DFT results

HgZn4S3Se2 (Cm), -1% biaxial strain in the (0001) plane by HSE06@PBE -> calculated minimum vertical band gap 1.079 eV
InGa2P3 (P3m1, trigonal) by HSEsol -> calculated minimum vertical band gap 1.835 eV
FeSi-type RuGe by HSE06@PBE (remark: doubtful: the step to a band edge, which was taken from another method's bands, may not hold here) -> calculated minimum vertical band gap 0.306 eV; vs lab value: band gap = 0.15 eV (B20 cubic, ceramic, electrical resistivity)
CdZnSSe (P3m1), -1% biaxial strain in the (0001) plane by HSE06@PBE -> calculated minimum vertical band gap 1.406 eV; vs lab value: Cd0.5Zn0.5S0.5Se0.5 (wurtzite, P63mc): band gap = 2.45 eV (film, 300 K, optical transmission)